[mBEEF] Nb5B6 [Cmmm], +1.5% uniaxial strain along [010]: calculated VBM–CBM gap = 0.00 eV
[GAM] Ba4Ni [Fdd2], +1% biaxial strain in the (001) plane: calculated VBM–CBM gap = 0.00 eV
[HSE06] ZnSnO3 [I4/mcm]: calculated VBM–CBM gap = 2.17 eV [expt.: ZnSnO3 (R-3): optical gap = 3.7 eV (at an unstated temperature, by optical absorption)]
[AM05] W₂AlLiO₈ [#164]: calculated VBM–CBM gap = 4.41 eV
[DSH] WLiNa₂O₃Cl₃ [#146]: calculated VBM–CBM gap = 6.28 eV
[HSE06+D3(BJ)] C₁₄H₁₂O₈S₄ [#2], ε_[100] = +3.6%, uniaxial: calculated VBM–CBM gap = 1.70 eV
[BEEF-vdW] FeCaSrGeO₆ [#216]: calculated VBM–CBM gap = 0.00 eV
[r2SCAN] ZnBeSeTe [#46]: calculated VBM–CBM gap = 2.02 eV
[evGW0@r2SCAN] Mg2GaAl3O8 [R3m], -2.4% biaxial strain in the (10-10) plane: calculated VBM–CBM gap = 7.18 eV
[HSE06] MgCdTeSe [P4/mmm]: calculated VBM–CBM gap = 0.00 eV
[HSE06] germanium(II) bromide [#186]: calculated VBM–CBM gap = 2.93 eV
[HSE06+D3] C₂Cl₄N₃P [#63], ε_[001] = -1%, uniaxial: calculated VBM–CBM gap = 4.95 eV
[r2SCANh] Pt₂K₄Te₃Se [#8], -0.8% (100) biaxial strain: calculated VBM–CBM gap = 1.61 eV
[PBEsol+DMFT] Cr₂YSi₂ [#139]: calculated VBM–CBM gap = 0.00 eV
[HSE06] Mn₁₂La [#139]: calculated VBM–CBM gap = 0.00 eV
[optB88-vdW] Zr2SOH2Br2 [Pm], +2.4% shear strain between [100] and [010]: calculated VBM–CBM gap = 2.32 eV
[HSE06] uranium(V,VI) oxide [#65], +1.5% (010) biaxial strain (remark: doubtful): calculated VBM–CBM gap = 2.76 eV [expt.: U3O8 (Amm2): band gap = 1.89 eV (film, UV-vis spectroscopy)]
[r2SCAN] Sc₂SrS₄ [#97]: calculated VBM–CBM gap = 2.12 eV
[HSE12] IrCo₆Ge₄ [#156] (remark: doubtful: the cell isn't fully relaxed): calculated VBM–CBM gap = 0.00 eV
[r2SCAN+rVV10] HgMoO4 [I41/a]: calculated VBM–CBM gap = 1.91 eV
[HSE06] FeCo2Te4 [C2/m]: calculated VBM–CBM gap = 0.00 eV
[r2SCANh] NaAu3HfTe4 [P-43m], +1.2% biaxial strain in the (001) plane: calculated VBM–CBM gap = 1.25 eV
[LDA (VWN)] TiZrS₄ [#12]: calculated VBM–CBM gap = 0.20 eV
[HSE06] Nb₂La₂SiO₉ [#12]: calculated VBM–CBM gap = 1.08 eV
[rMS-RPBEl] MoTa₃N₂ [#156], -3% (0001) biaxial strain: calculated VBM–CBM gap = 0.00 eV
[LDA] Hf4ZrRh [P4/mmm]: calculated VBM–CBM gap = 0.00 eV
[PBEsol+DMFT] CoFeTaTi [#216]: calculated VBM–CBM gap = 0.00 eV
[HSE06] In₇P₄As₃ [#160], R3m atomic arrangement with 14% mixed pairs: calculated VBM–CBM gap = 0.82 eV
[r2SCAN] Al₃Rh₅ [#65]: calculated VBM–CBM gap = 0.00 eV
[LAK] ZnHg₃S₂Se₂ [#156]: calculated VBM–CBM gap = 0.00 eV
[HSE03+SOC] AuLa₃N₃ [#123], +2.25% uniaxial deformation along [100], cell otherwise fixed: calculated VBM–CBM gap = 0.00 eV
[r2SCAN] Ga2In2Te5Se [P1]: calculated VBM–CBM gap = 0.96 eV